r2SCAN+rVV10 predicts that Rb₄IBr₂Cl [Imma] has an energy above hull of 20 meV/atom, a cohesive energy of 3.10 eV/atom, a density of 3.35 g/cm³ and a formation energy with spin-orbit coupling of -1.965 eV/atom.
When ZrB12 (Fm-3m) is measured, the C11 is 443 GPa (low-temperature measurement), the C12 is 129 GPa (low-temperature measurement) and the C44 is 265 GPa (low-temperature measurement). r2SCAN gives ZrB₁₂ [Fm3̄m] an elastic constant (C11) of 449 GPa, an elastic constant (C12) of 135 GPa and an elastic constant (C44) of 268 GPa.
r2SCAN+rVV10 predicts that HgCdTe₂ [Pnma] has a calculated least direct gap with spin-orbit coupling of 0.69 eV.
r2SCAN gives La₄Ag₃Zn₂ [P3̄m1] a volume of 25.6 Å³/atom.